Crystal	Space group	System	Method	Result	experiment
MgBaC₄	Cmmm, #65	lattice fixed to that of CaMgC₄	HSE12	theoretical Eg (direct) 2.622 eV	-
BiMgTlBr₆	P312, #149	-	r²SCAN0	theoretical Eg (direct) 4.856 eV	-
SnPtZr	F4̄3m, #216	+3% axial strain along [001] at fixed cross-section	HSE06	theoretical Eg (direct) 2.058 eV; energy relative to the unstrained structure 13.04 meV atom⁻¹; uniaxial stress σ (positive in tension) 6.439 GPa	-
GaInPAs	P3m1, #156	(101̄0) plane strained biaxially by -1.6%	HSE06	theoretical Eg (direct) 0.825 eV; energy relative to the unstrained structure 5.826 meV atom⁻¹; average in-plane stress (σxx + σyy)/2 (tensile > 0) -2.436 GPa	-
ZnCdSe₂	R3m, #160	-	DD-RSH-CAM	theoretical Eg (direct) 1.946 eV	ZnCdSe2 (alloy, F-43m): band gap 2.1 eV (experimental value quoted from Adachi's 2009 compilation)
Na2ThP2	P-3m1	+1.5% uniaxial strain along [0001]	HSE06	theoretical Eg (direct) 2.246 eV	-
Ba4P2IBr	P2/m	-	MN15-L	theoretical Eg (direct) 1.215 eV	-
Ru₂ZrSi	Fm3̄m, #225	-3% axial strain along [001] at fixed cross-section	evGW0@r²SCAN	theoretical Eg (direct) 0.847 eV	-
Al₄In₃As₇	R3m, #160	-	PBEsol	theoretical Eg (direct) 0.621 eV	-
MgBa₂B₂O₆	C2/m, #12	-	DD-r²SCANH	theoretical Eg (direct) 8.446 eV	-
Mg₂C₃	C2/m, #12	+3.6% axial strain along [001] at fixed cross-section	HSE06	theoretical Eg (direct) 2.723 eV; energy relative to the unstrained structure 7.179 meV atom⁻¹; uniaxial stress σ (positive in tension) 5.779 GPa	-
NbRuAs	F-43m	-	vdW-DF-cx	theoretical Eg (direct) 1.585 eV	-